- Y2PbTe (yttrium lead telluride) (I41/amd), temperature: 300, mass of: Pb, mass: 127.6: Boltzmann equation in r²SCAN+rVV10, with Pb's mass set to 127.6 (remark: without scattering by electrons; metallic, and in good metals electrons carry most of the heat; the lattice part leaves out scattering by electrons, so may be too high) b-axis lattice thermal conductivity at 300 K (BTE, r2SCAN) with the atomic mass of one element changed 23.27 W/m-K, lattice thermal conductivity along the c axis at 300 K (BTE, r2SCAN, one element's mass modified) 13.82 W/m-K
- MgMn2(PO4)2 (P-1): harmonic phonons (r²SCAN+U, with PBEsol+U's Born charges) softest zone-centre optic mode frequency (r²SCAN+U, negative when imaginary) 100 cm⁻¹, average phonon frequency (r2SCAN+U) 465 cm⁻¹, vibrational zero-point energy at the r2SCAN+U level 86.5 meV per atom, upper limit of the r²SCAN+U phonon spectrum 1135 cm⁻¹, harmonic volumetric heat capacity at 298 K (r2SCAN+U) 2.304 MJ/(m³·K)
- L12 Pt3Fe: DFT (r2SCAN) heat of formation -0.30 eV per atom [lab value: formation enthalpy -82.6 kJ/mol (give or take 0.024)]
- V-Re compound V13Re2 (P-1), (012) surface: DFT (r2SCAN) γ_surf 2.89 J/m2